First-principles data

Compound	Space group	Functional	Result	experimental value
barium iridate	Pm$\bar{3}$m	revPBE	lattice constant a 4.087 Å	a = 4.101 Å (diffraction)
cubic aluminum antimonide	-	optB86b-vdW	lattice constant a 6.188 Å	a = 6.136 Å (zincblende, 298 K)
D022 TaPd$_{3}$	-	vdW-DF2	lattice constant a 4.032 Å; length of lattice vector c 8.297 Å	a = 3.88, c = 7.978 Å (diffraction)
SrBi$_{2}$O$_{6}$	P$\bar{3}$1m	PBEsol	lattice constant a 5.576 Å; length of lattice vector c 5.347 Å	a = 5.541, c = 5.34 Å (diffraction)
CsCl-type nitinol	-	r²SCAN	lattice constant a 2.995 Å	a = 3.015 Å
double perovskite strontium aluminum niobate	-	HSE06	lattice constant a 7.771 Å	a = 7.779 Å (295 K, X-ray powder diffraction)
NbNi3	Pmmn	HSE06	lattice constant a 4.221 Å; cell length b 5.028 Å; length of lattice vector c 4.500 Å	a = 4.25, b = 5.11, c = 4.54 Å (diffraction, on the paper's own axes)
RhSi	P21/c	r²SCAN	lattice constant a 4.564 Å; length of lattice vector c 5.591 Å; angle between the a and c axes 114.80 °	a = 4.588, b = 4.568, c = 5.535 Å (on the paper's own axes)
RbOs2O6	Fd-3m	PBEsol	lattice constant a 10.107 Å	a = 10.114 Å (β-pyrochlore)
corundum-type Mg$_{4}$Ta$_{2}$O$_{9}$	P$\bar{3}$c1	revPBE+D3	lattice constant a 5.170 Å; length of lattice vector c 14.028 Å	a = 5.161, c = 14.043 Å
K$_{3}$NaSn$_{3}$Se$_{8}$	P4/nbm	PBE0	lattice constant a 8.308 Å; length of lattice vector c 13.807 Å	-
LaPt	Cmcm	r²SCAN+rVV10	lattice constant a 3.964 Å; cell length b 11.106 Å; length of lattice vector c 4.523 Å	a = 3.974, b = 11.037, c = 4.558 Å (on the paper's own axes)